Task: estimate the PET-OMat-S (machine-learned potential) result for TaAu6Ni (P4/mmm).
Answer: V/N 17.1 Å³/atom

Q: What does rVV10 give for Sn3Te4 (R-3m) (-0.75% biaxial strain in the (0001) plane)?
A: The V/N is 33.9 Å³/atom.

Q: What does r²SCAN give for URhAl (P-62m) (remark: doubtful)?
A: The V/N is 18.8 Å³/atom.
Experiment gives it a volume of 18.79 Å³/atom (diffraction).

Task: estimate the r2SCAN+rVV10 result for trigonal HfMo3Se2Te6 (P3m1, #156).
Answer: V/N 25.5 Å³/atom

Task: estimate the r²SCAN result for orthorhombic SrV2O4 (Cmcm, #63).
Answer: V/N 11.2 Å³/atom

Task: estimate the GFN1-xTB (tight binding) result for monoclinic Sn3Ge2Si7 (Cm, #8) (+2.4% uniaxial strain parallel to [001]).
Answer: V/N 24.3 Å³/atom

Task: estimate the PET-OMat-S (machine-learned potential) result for tetragonal Rh3Ni3Ag2Al8 (P4/mmm, #123).
Answer: V/N 13.7 Å³/atom

Q: What does GGA-PBEsol give for monoclinic V5Pd (C2/m, #12) (-2.25% equibiaxial strain in (001))?
A: The V/N is 12.9 Å³/atom.